Computed values

LDA predicts that TiTa2Ru3 [#123] (remark: doubtful: it includes the strain energy of another functional's geometry) has an E_f of -0.4 eV per atom. HSE06 predicts that KGaSe2 [#140] has an E_f of -1.1 eV per atom. optB86b-vdW gives Mg5TiSn2 [#21] an E_f of -0.1 eV per atom. MACE-MPA-0+D3(BJ) (machine-learned potential) gives Li2S [Pnma] an E_f of -1.4 eV per atom. As measured, Li2S (Fm-3m) has a formation enthalpy of -1.525 eV/atom (298 K). r2SCAN+rVV10 gives HfZrN2 [I41/amd] an E_f of -2.0 eV per atom. r2SCAN predicts that BaAuP [#109] has an E_f of -1.0 eV per atom. r2SCAN predicts that AgBiS2 [#115] has an E_f of -0.2 eV per atom. As measured, AgBiS2 (phase not stated) has a formation enthalpy of -118.6 kJ/mol (298 K, EMF). r2SCAN-L predicts that VFeCoZn [#216] has an E_f of -0.1 eV per atom. HSE06 gives Mg2TaO3 [P-3m1] an E_f of -2.3 eV per atom. LDA predicts that roquesite (CuInS2) has an E_f of -0.6 eV per atom. In the lab, it shows a formation enthalpy of -221.7 kJ/mol. HSE06 gives Au3Zn [#65] (remark: doubtful: it includes the strain energy of another functional's geometry) an E_f of -0.1 eV per atom. TPSS predicts that Ti8CN [#225] (remark: doubtful: it includes the strain energy of another functional's geometry) has an E_f of -0.5 eV per atom.